Simulation summary

At the PBEsol level, BeZn₄S₅ (#119) shows a volume of 18 Å³ per atom.
At the PBEsol level, Ti3MoC2N2 (Cmmm) shows a volume of 10 Å³ per atom.
At the PET-OMat-S (machine-learned potential) level, WRhPtNi (I-4m2) shows a volume of 14 Å³ per atom.
According to PET-MAD-S 1.6+D3(BJ) (machine-learned potential), HgZnSe₂ (#115) (under 6 GPa) has a volume of 23 Å³ per atom.
According to MS-PBEl, CaPb₂TeO₆ (#12) has a volume of 15 Å³ per atom.
According to r2SCAN, AlN (Fm-3m) (-1% biaxial strain in the (110) plane) has a volume of 8 Å³ per atom. Measurements on unstrained AlN (P63mc) find a volume of 10.43 Å³/atom (diffraction).
At the HSE06 level, Sc3Cu2Zn (P4/mmm) shows a volume of 18 Å³ per atom.
At the SevenNet-l3i5 (machine-learned potential) level, Cs2TaOBrCl4 (I4mm) shows a volume of 34 Å³ per atom.
At the PBEsol level, Hf2CuIr (Fm-3m) shows a volume of 17 Å³ per atom.
According to PET-OMAD-S (machine-learned potential), ScGaN2 (Cm) (+1% uniaxial strain along [010]) has a volume of 12 Å³ per atom.
At the PET-OMAD-S (machine-learned potential) level, CoGaGe (#216) shows a volume of 14 Å³ per atom.
At the PBEsol level, LaLu₃N₂Se₂F₂ (#8) (biaxially strained by +1% in the (010) plane) shows a volume of 19 Å³ per atom.
At the BEEF-vdW level, AgSc₂AsSe₂ (#119) shows a volume of 29 Å³ per atom.
According to r2SCAN, RbLiWO₄ (#82) has a volume of 19 Å³ per atom.
At the PBEsol level, Fe₇Al₂ (#164) (biaxially strained by +3.6% in the (0001) plane) shows a volume of 12 Å³ per atom.
According to PET-MAD-S 1.6 (machine-learned potential), MgZnIn₄O₈ (#160) has a volume of 13 Å³ per atom.